First-principles data

C₂N₂S₂Se (Pnma, No. 62) by GW (G0W0 from HSE06) -> theoretical Eg (direct) 4.934 eV
Pd₂Co₃In₃ (P-62m, No. 189), on the lattice of Pd2Au3In3 by vdW-DF-C09 (remark: doubtful) -> density of states N(E) averaged over approximately EF ± 0.2 eV 1.159 states/eV per atom
CaMgV₂O₇ (C2, No. 5) by PBEsol -> static dielectric constant ε0 11.3
LaNi₂O₄ (I4₁/a, No. 88) by vdW-DF -> density of states N(E) averaged over approximately EF ± 0.4 eV 0.613 states/eV per atom, spin polarization ratio near the Fermi energy -52.00 %, largest single-site spin moment (m_max) 0.417 Bohr magnetons
Nb₂MoCrN₄ (P-6m2, No. 187) by TM -> density of states N(E) averaged over approximately EF ± 0.2 eV 0.472 states/eV per atom
Hf4TeSe3 (C2), +0.8% biaxial strain in the (010) plane by PET-OMAD-S (machine-learned potential) -> V/N 20.1 Å3/atom
Fe9Al3O2 (P-3m1) by PBEsol -> density of states N(E) averaged over approximately EF ± 0.4 eV 1.104 states/eV per atom, spin polarization ratio near the Fermi energy -34.74 %, largest single-site spin moment (m_max) 1.968 Bohr magnetons
Cs₂SCl₂Br₄ (I4/mmm, No. 139), on the lattice of Cs2SeCl2Br4 by HSE06 -> theoretical band gap 2.65 eV
C₂N₂Se (Cmce, No. 64), at 2 GPa by r²SCAN+D3(BJ) -> longest Se–neighbour distance in the first coordination sphere 1.851 Å, volumetric change -12.78 %
Cd4PbS5 (R3m) by WC -> effective mass of electrons 0.23 mₑ
CoFe₂Si (Fm-3m, No. 225) by BEEF-vdW -> V/N 11.0 Å3/atom
CoNiAl₂ (Fm-3m, No. 225) by HSE06 (remark: without LO-TO splitting) -> maximum zone-center phonon frequency (no LO-TO splitting) 340 cm^-1
BiY2FeO6 (R3) by r²SCAN (remark: not the ground state) -> ΔHf -2.57 eV per atom
Sc₂TiN₃ (P-3m1, No. 164) by r²SCAN -> length of lattice vector a 3.111 Å, c lattice constant 7.667 Å, crystal density 4.648 g/cm^3, mean nearest-neighbor separation 2.186 Å
scandium sesquioxide (Sc₂O₃) (R-3c, No. 167) by rigid-ion Morse (force field) -> V/N 11.7 Å3/atom; vs measured: Sc2O3 (Ia-3): volume 11.96 Å³/atom (diffraction)
Pb₃CdS₂Se₂ (R3m, No. 160), -2.25% biaxial strain in the (11-20) plane by PBEsol -> V/N 24.9 Å3/atom